When Mo (molybdenum) is calculated with r2SCAN+D3(BJ)-ATM+SOC, the volume is 16 Å3/atom. As measured, it has a volume of 15.59 Å³/atom (diffraction).
When orthorhombic Nb2O5 (niobium pentoxide) (Pmmn) is calculated with PBEsol, the volume is 14 Å3/atom. Measurements on Nb2O5 (C2/c) find a volume of 11.91 Å³/atom (diffraction).
When rhombohedral ZnSiN2 (zinc silicon nitride) (R-3m) is calculated with SevenNet-l3i5 (machine-learned potential), the volume is 9 Å3/atom.
We ran SevenNet-0 (machine-learned potential) on rhombohedral ordered AlP0.75As0.25 (R3m) and found that its volume is 21 Å3/atom.
We ran r2SCAN on triclinic Si5C7 (P1) and found that its volume is 9 Å3/atom.
We ran PBE on Ti4O5 (I4/m) and found that its volume is 10 Å3/atom.
We ran PET-OMat-S (machine-learned potential) on AlAs (aluminum arsenide) and found that its volume is 24 Å3/atom. In experiments on it, the volume is 22.67 Å³/atom (diffraction).
We ran PBEsol on M-yttrium tantalate (C2/c) and found that its volume is 12 Å3/atom. Experiment gives YTaO4 (P2/c) a volume of 12.22 Å³/atom (diffraction).